Compound; Space group; Theory; Volume [Å³/atom]; experimental value
AlFe2Sb; No. 164; r2SCAN+rVV10; 17; -
2H-NbTe2; -; r2SCAN+rVV10; 27; NbTe2 (C2/m): volume = 26.20 Å³/atom (diffraction)
SnLi4TeSe3; No. 41; HSEsol; 24; -
Ga3Br5; No. 146; r2SCAN+rVV10; 33; -
Li4Mn8Fe3GaO16; P-4m2; r2SCAN+U; 12; -
Fe2FrCl7; No. 13; r2SCAN+U; 28; -
CuBaSeS; No. 64; DFT (r2SCAN); 23; -
AgBSe2; No. 122; DFT (r2SCAN); 19; -
YScAl2O3N2; Cmcm; DFT (r2SCAN); 10; -
AuSbF2; No. 12; r2SCAN+rVV10; 19; -
Ru2Fe4Sr2BaGe6; No. 139; DFT (r2SCAN); 20; -
Cr2ThSi2C; No. 123; DFT (r2SCAN); 15; -